Computed values

According to r²SCAN+rVV10, the (11-20) facet of SrIn2SnO6 (space group R-3) (d_slab = 8.3 Å) has a surface energy of 1.29 J m⁻².

According to DFT-LDA, the (110) surface of YTaO4 (space group I41md) (9.8 Å film) has a calculated lowest direct bandgap of 3.809 eV. When bulk YTaO4 (C2/c) is measured, the band gap is 5.0 eV (transmittance).

At the GGA-PBEsol level, the (100) surface of TaFeSi (space group Pnma) (12.2 Å film) shows a calculated band gap of 0.00 eV.

According to DFT-LDA, the (001) facet of FePdSb4 (space group P2_1/c) (d_slab = 12.8 Å) (remark: doubtful: it includes the strain energy of another functional's geometry) has a surface energy of 0.61 J m⁻².

At the GGA-PBEsol level, MgCuSi (space group P31m) shows an electronic DOS in a window of about ±0.4 eV centered on the Fermi energy of 0.382 states/eV per atom.

According to GGA-PBEsol, MnCoPtAl (space group F-43m) has an electronic DOS in a window of about ±0.4 eV centered on the Fermi energy of 0.327 states/eV per atom, a near-EF spin polarization of 32.88 % and a largest local spin magnetic moment μ_spin of 3.309 Bohr magnetons.

According to HSE, LaO2 (space group Amm2) has an E_f of -2.92 eV atom⁻¹.

At the optB88-vdW level, the (001) facet of La2IrRhB2N2 (space group P-4m2) (d_slab = 15.0 Å) shows an electronic DOS in a window of about ±0.2 eV centered on the Fermi energy of 0.240 states/eV per atom.

At the DFT-LDA level, the Va_Pb× defect (site 2 of 6) in Pb6SnS3Se4 (space group P1) (relative to the pure elements, supercell of 28 atoms) (remark: doubtful: it includes the strain energy of another functional's geometry) shows a defect formation energy of 1.73 eV.

At the optB88-vdW level, the Va_O× defect (site 2 of 3) in baryte (BaSO4) (relative to the pure elements, supercell of 48 atoms) (remark: doubtful: it includes the strain energy of another functional's geometry) shows a defect formation energy of 2.63 eV.

At the HSE03 level, the Fe_Ti defect (6-fold site) in Ti4AlN3 MAX phase (doped with 4.17% iron) (remark: doubtful: the moment doesn't fit the electron count, so bands are partly filled on this k-mesh) shows a calculated occupied-unoccupied gap of 0.000 eV, a M_tot per cell of 4.222 Bohr magnetons and a largest local spin magnetic moment μ_spin of 3.572 Bohr magnetons.

At the SevenNet-0+D3(BJ) (machine-learned potential) level, KNaLiAu3P2 (space group R3m) shows a volume of 21.3 Å³ per atom.

According to GGA-PBEsol, CaFeGaO4 (space group Cmcm) has a largest local spin magnetic moment μ_spin of 3.637 Bohr magnetons.

At the r²SCAN level, the S_N defect in cubic antiperovskite Sr3NBi (substituted fraction x = 1/7) shows an energy of substitution of -1.87 eV.

At the GGA-PBEsol level, Pr2Pt2In (space group P4/mbm) shows an electronic DOS in a window of about ±0.2 eV centered on the Fermi energy of 3.251 states/eV per atom, a near-EF spin polarization of 81.86 % and a largest local spin magnetic moment μ_spin of 1.915 Bohr magnetons.

According to HSE, the Al_B× defect in Ga2AlBAs4 (space group Cm) (relative to the pure elements, supercell of 48 atoms) (remark: doubtful: it includes the strain energy of another functional's geometry) has a defect formation energy of -1.93 eV.

At the MGGAC level, tetragonal SrRuO3 (space group I4/mcm) shows an electronic DOS in a window of about ±0.4 eV centered on the Fermi energy of 0.268 states/eV per atom, a near-EF spin polarization of -94.59 % and a largest local spin magnetic moment μ_spin of 1.433 Bohr magnetons. When SrRuO3 (perovskite, Pnma) is measured, the ordered moment is 1.4 μB (for Ru, neutron diffraction).

At the WC level, the (10-11) surface of Zr2C (space group R-3m) (11.3 Å film) shows an electronic DOS in a window of about ±0.2 eV centered on the Fermi energy of 0.706 states/eV per atom.

According to GGA-PBEsol, a neutral N interstitial in Al2NP (space group Pmn21) (32-atom cell, from the pure elements) has a defect formation energy of 0.35 eV.

According to r²SCAN, a neutral H interstitial in KNiIrCl6 (space group P312) (27-atom cell) has a largest displacement of a host atom of 0.557 Å.

According to GGA-PBEsol, Pd2GaS3 (space group Cm) has a spectral reflectance at 589 nm of 45.24 %, an index of refraction n for 589 nm light of 2.671, an extinction coefficient k at 589 nm of 2.456, an index of refraction n for 193 nm light of 1.973 and an extinction coefficient k at 193 nm of 1.833.

According to GGA-PBEsol, the (11-20) surface of Mg4IrRhGe2 (space group P-6m2) (10.7 Å film) has a surface energy of 1.33 J m⁻².

According to HISS, the Be_Pd defect in L12 VPd3 (substituted fraction x = 1/24) (remark: doubtful: the cells may be in different spin or electronic states, so their differences needn't come from the stated change) has an electronic DOS in a window of about ±0.4 eV centered on the Fermi energy of 0.427 states/eV per atom, a near-EF spin polarization of 22.54 %, a M_tot per cell of 17.4 Bohr magnetons and a largest local spin magnetic moment μ_spin of 2.421 Bohr magnetons.

At the r²SCAN level, the Zr_Al defect (site 2 of 2) in D022 VAl3 (doped with 6.67% zirconium) shows a cell parameter a of 3.801 Å, a length of lattice vector c of 8.334 Å, an avg. dopant–NN distance (12 neighbors) of 2.816 Å and a change in cell volume per atom of 4.198 %.

At the r²SCAN level, a neutral Cr-on-Sb antisite in CrPt6Sb (space group P4/mmm) (32-atom cell, from the pure elements) shows a defect formation energy of -0.70 eV.

At the rev-vdW-DF2 level, a sheet of α-MgCl2 (space group R-3m) (1L nanosheet) shows an electron affinity χ of 2.46 eV.

At the GGA-PBEsol level, a (101) film of Nb5Al3 (approx. thickness 11 Å, Zr instead of the outermost Nb) shows a workfunction of 3.86 eV.

According to PET-MAD-S 1.6 (machine-learned potential), NaHgF3 (space group R3c) has a GH of 13.22 GPa, a Young's modulus (Voigt–Reuss–Hill average) of 35.86 GPa, a stiffness matrix element C11 of 75.62 GPa, a stiffness matrix element C12 of 48.53 GPa, a stiffness matrix element C13 of 32.31 GPa and a stiffness matrix element C33 of 38.22 GPa.

At the HSEsol level, the Au_Ag defect in AgBC4N4 (space group P-43m) (substituted fraction x = 1/4) shows a calculated maximum gap around the Fermi energy of 5.234 eV and a calculated occupied-unoccupied gap of 5.234 eV.

According to HSE06+D3, a sheet of γ-InSe (number of layers: 2) has an electron affinity χ of 4.30 eV. Measurements on InSe (layered, R3m) find an electron affinity of 4.45 eV (few layers).

According to GGA-PBEsol, the Va_Zr× defect in Zr4Ru7Ge6 (space group Im-3m) (relative to the pure elements, supercell of 34 atoms) has a defect formation energy of 4.48 eV.

According to PET-OMat-S (machine-learned potential), the Sb_P defect (site 2 of 2) in Ta5As2P3 (space group P-6m2) (substituted fraction x = 1/9) has an energy of substitution of 2.81 eV.